Computed values

According to GGA-PBEsol, AlBN2 (P3m1) (+1.5% biaxial strain in the (0001) plane) has a cell volume per atom of 8.4 A^3/atom. At the rVV10 level, Te (Pm-3m) (R-3m starting geometry) shows a cell volume per atom of 33.9 A^3/atom. When Te (P3121) is measured, the volume is 33.99 Å³/atom (diffraction). According to r²SCAN, HfGeSi4N8 (Pm) has a cell volume per atom of 11.7 A^3/atom. According to PET-OMat-S (machine-learned potential), Ca2HfMnBi4 (P-4m2) has a cell volume per atom of 28.3 A^3/atom.